DFT results

* Ca2Cl3Br [P-6m2, #187], (11-20) slab, 11.8 Å thick layer: GGA-PBEsol ionization potential (IP) 6.29 eV
* W2SSe3 [C2/m, #12], sheet, thickness 1 layer: r2SCAN+D3(BJ) (remark: doubtful) ionization potential (IP) 5.59 eV
* LiNbO3 [C2/c, #15], (001) slab, 19.6 Å thick layer: LAK ionization potential (IP) 6.57 eV
* P, sheet: r2SCAN+rVV10 ionization potential (IP) 6.42 eV
* β-Si3N4 [P63/m], (0001) surface, 5.8 Å film: revPBE+D3(BJ) ionization potential (IP) 6.08 eV
* Zn2SSe [Cm], (010) surface, 3.9 Å film: GGA-PBEsol ionization potential (IP) 5.92 eV
* CdZnO2, (11-20) film, around 8 Å in thickness, indices relative to the ordered structure's axes, outermost Cd exchanged for Mg: GGA-PBEsol ionization potential (IP) 5.63 eV
* CaMgH4 [P21/m, #11], (100) slab, 11.5 Å thick layer: GGA-PBEsol ionization potential (IP) 5.72 eV
* MgCdZn2S4 [P3m1], (11-20) surface, 9.8 Å film: PBE+D3(BJ) ionization potential (IP) 6.15 eV
* chalcopyrite AgInSe2, (110) slab, 13.1 Å thick layer: optB86b-vdW ionization potential (IP) 5.69 eV
* InGaSSe [P3m1, #156], sheet, thickness 1 layer: LDA (remark: doubtful) ionization potential (IP) 5.92 eV
* Ga2Al3As4Sb [R3m, #160], (11-20) slab, 8.3 Å thick layer: GGA-PBE ionization potential (IP) 5.07 eV
* In3Se2S, sheet: r²SCAN (remark: doubtful) ionization potential (IP) 6.28 eV
* rock-salt CsBr [Fm-3m, #225], (001) slab, 14.4 Å thick layer: HSE ionization potential (IP) 6.40 eV [lab value: CsBr (Pm-3m): ionisation energy 7.29 eV (photoelectric threshold)]
* InAlNSb [R3m, #160], (11-20) slab, 3.8 Å thick layer: LDA ionization potential (IP) 5.43 eV
* orthorhombic GeS [Pnma, #62], sheet, thickness 1 layer: PBE0@PBE ionization potential (IP) 5.64 eV [lab value: GeS (orthorhombic layered, Pnma): ionisation energy 5.74 eV (XPS)]
* Bi3SbTe6 [Cm, #8], sheet, thickness 1 layer: r2SCAN+rVV10 ionization potential (IP) 5.45 eV
* GaAlAs2 [Cm], (010) surface, 8.0 Å film: GGA-PBE ionization potential (IP) 5.06 eV
* AlB2N3 [P3m1, #156], (11-20) slab, 8.2 Å thick layer: HSE06@PBE ionization potential (IP) 6.22 eV
* Si2GeSn [R3m, #160], (11-20) slab, H-capped slab of thickness 8.1 Å: LDA ionization potential (IP) 4.64 eV
* CdHgZn2S4 [P3m1, #156], (11-20) slab, 7.9 Å thick layer: GGA-PBEsol ionization potential (IP) 5.97 eV
* Al2O3 [R-3], (11-20) surface, 7.2 Å film: PBE0@PBE ionization potential (IP) 8.99 eV
* Hg2ZnTe3, (010) film, about 13 Å thick ({110} on the underlying cubic axes), with Se for the outermost Te: GGA-PBEsol ionization potential (IP) 5.01 eV
* NaCl-type BaS, (110) slab, 4.4 Å thick layer: WC ionization potential (IP) 3.98 eV [lab value: BaS (cubic, Fm-3m): ionisation energy 4.9 eV (298 K, photoelectric threshold)]